Simulation summary

When TiSi2 (Fddd) is measured, the bulk modulus is 148.9 GPa (single crystal, Hill average of Nakamura's measured elastic constants). Within r²SCAN, C54 titanium disilicide is found to have a bulk modulus B of 149 GPa.